DFT results

- O3SiZn (space group R32, rhombohedral): r²SCAN+rVV10 volume 8.8 Å³ per atom [observed: O3SiZn (C2/c): volume 11.05 Å³/atom (diffraction)]
- AsLiOSr2 (space group P4/mmm, tetragonal): SevenNet-0+D3(BJ) (machine-learned potential) volume 20.8 Å³ per atom